Computed values

- CeRhAs (Pnma): r²SCAN+D3 cell volume per atom 19.8 Å^3/atom [observed: volume 19.92 Å³/atom (diffraction)]
- lanthanum copper oxysulfide (LaCuOS) (P4/nmm): r2SCAN meta-GGA cell volume per atom 17.0 Å^3/atom [observed: volume 17.00 Å³/atom (diffraction)]
- Heusler Cu<sub>2</sub>NiSn: r2SCAN meta-GGA cell volume per atom 13.5 Å^3/atom [observed: volume 13.26 Å³/atom (diffraction)]
- perovskite potassium zinc fluoride: vdW-DF-cx cell volume per atom 13.5 Å^3/atom [observed: volume 13.29 Å³/atom (diffraction)]
- KInS<sub>2</sub> (C2/c): HSE06+D3 cell volume per atom 26.7 Å^3/atom [observed: volume 27.91 Å³/atom (diffraction)]
- chalcopyrite silver aluminum telluride: AM05 cell volume per atom 30.2 Å^3/atom [observed: volume 29.31 Å³/atom (diffraction)]
- LaNi12B6 (Cmc21): vdW-DF3-opt2 cell volume per atom 10.2 Å^3/atom [observed: volume 10.37 Å³/atom (diffraction)]
- PtSe2 (P-3m1): rev-vdW-DF2 cell volume per atom 20.6 Å^3/atom [observed: volume 20.18 Å³/atom (diffraction)]
- rutile-type cobalt(II) fluoride: r²SCAN-L cell volume per atom 11.7 Å^3/atom [observed: volume 11.68 Å³/atom (diffraction)]
- half-Heusler MnNiSb (F-43m): HSE06 hybrid DFT cell volume per atom 17.4 Å^3/atom [observed: volume 17.23 Å³/atom (diffraction)]
- α-magnesium bismuthide (P-3m1): MS2 cell volume per atom 27.6 Å^3/atom
- L12 ScPt<sub>3</sub> (Pm-3m): vdW-DF2 cell volume per atom 17.6 Å^3/atom [observed: volume 15.45 Å³/atom (diffraction)]